DFT results

Measurements on unstrained AuIn2 (Fm-3m) find a volume of 22.91 Å³/atom (diffraction). We ran PET-MAD-S 1.6 (machine-learned potential) on AuIn2 (space group Pnma) (-3% biaxial strain parallel to (001)) and found that its volume is 21.9 Å³ per atom.

When unstrained Cs2SiF6 (Fm-3m) is measured, the volume is 19.52 Å³/atom (diffraction). We ran PET-OMat-S (machine-learned potential) on Cs2SiF6 (space group Fm-3m) (+2% biaxial strain parallel to (111)) and found that its volume is 21.0 Å³ per atom.

Experimentally, Co2MnGa (Fm-3m) has a formation enthalpy of -120 kJ/mol (powder, 298 K, high-temperature direct synthesis calorimetry). We ran PET-OMat-S (machine-learned potential) on Co2MnGa (space group Pm-3m) and found that its energy of formation is -0.21 eV per atom.

Experimentally, Fe3Sn (P63/mmc) has a net moment of 1.7 μB/atom (at 2 K, by SQUID magnetometry, on a single crystal). When Fe3Sn (space group P63/mmc) (+1% [1-100] uniaxial strain, lateral dimensions fixed) is calculated with AM05, the net moment is 1.66 μB per atom.

When ordered Zr0.75Hf0.25Se0.5Te1.5 (space group P2/m) (-2.4% biaxial strain parallel to (010)) is calculated with DFT-HSE06, the computed band gap is 0.00 eV.

We ran DFT-r2SCAN on Mo3GaC2 (space group P63/mmc) (lattice parameters set to Cr3GaC2 values) and found that its elastic constant C33 is 564.1 GPa, its elastic constant C44 is 267.0 GPa, its Poisson's ratio (Hill average) is 0.332, its longitudinal speed of sound in a polycrystal is 8.124 km/s, its transverse speed of sound in a polycrystal is 4.078 km/s and its elastic Debye temperature is 616.6 K.

We ran DFT-r2SCAN on WIn2OF5 (space group I4mm) (pressure: 3 GPa) and found that its volume is 16.3 Å³ per atom.

We ran DFT-HSE06 on Mg7P3 (space group P63mc) and found that its computed band gap is 0.00 eV.

We ran DFT-r2SCAN on ordered Sn0.2Ge0.8Se (space group C2/m) (+1% [100] uniaxial strain, lateral dimensions fixed) and found that its computed band gap is 0.00 eV.

When NaAuSe (space group Cmcm) is calculated with DFT-HSE06, the computed band gap is 2.72 eV.

We ran PET-MAD-S 1.6 (machine-learned potential) on Ca2PtPdPb4 (space group Amm2) (remark: doubtful: it relaxed to a cell whose proportions differ from the given one's by over 8%) and found that its shear modulus (Hill average) is 14.72 GPa, its Young's modulus (Hill average) is 40.60 GPa, its Poisson's ratio (Hill average) is 0.379, its longitudinal speed of sound in a polycrystal is 2.761 km/s, its transverse speed of sound in a polycrystal is 1.219 km/s and its elastic Debye temperature is 139.4 K.

Measurements on NbRu (Pm-3m) find a volume of 16.14 Å³/atom (diffraction). We ran rSCAN on B2 NbRu and found that its volume is 15.7 Å³ per atom.

When beta-As2Te3 (space group R-3m) (+0.75% biaxial strain parallel to (0001)) is calculated with rev-vdW-DF2, the energy relative to the unstrained cell is 0.745 meV/atom and the mean in-plane stress, positive in tension is 0.575 GPa.

We ran DFT-PBEsol on Ta4CoFe3 (space group P4/mmm) and found that its volume is 13.9 Å³ per atom.

When TiCr2AlC2 (space group P63/mmc) is calculated with TASK, the net moment is 0.62 μB per atom.

When tetradymite-type Bi2Te2Se (space group R-3m) (+4.5% uniaxial strain parallel to [11-20]) is calculated with HSE06+D3, the volume is 33.0 Å³ per atom.

We ran rev-vdW-DF2 on Cu8InSn2 (space group C2/m) (remark: doubtful: it includes the strain energy of another functional's geometry) and found that its energy of formation is 0.07 eV per atom.

When Cs4HfO4 (space group C2/m) is calculated with MACE-MPA-0 (machine-learned potential), the lowest optical phonon at the zone centre (negative if imaginary) is -188.1 cm⁻¹.

When In7N3Sb2As2 (space group P1) is calculated with rMS-RPBEl, the computed band gap is 0.00 eV.

We ran DFT-PBEsol on ordered Hf0.5Ti0.5NH (space group P4mm) (remark: without LO-TO splitting) and found that its top optical phonon is 1065 cm⁻¹.

We ran DFT-PBEsol on HfCo2Al (space group P4/mmm) and found that its density of states within about 0.4 eV of the Fermi level is 0.675 states/eV per atom, its spin polarisation near the Fermi level is 4.28 % and its largest spin moment on one atom is 0.187 μB.

We ran DFT-PBE on Sc11Fe3Ir (space group Fm-3m) and found that its computed gap between filled and empty bands at the mesh's k-points, which can be wider than the band gap (0 if under 0.1 eV) is 0.00 eV.

We ran DFT-r2SCAN on Pb2Pt2SSe3 (space group P4mm) (remark: without LO-TO splitting) and found that its top optical phonon is 313 cm⁻¹.

When ordered Zr0.5Ti0.5Se3 (space group P-1) is calculated with r²SCAN+D3(BJ), the volume is 22.8 Å³ per atom.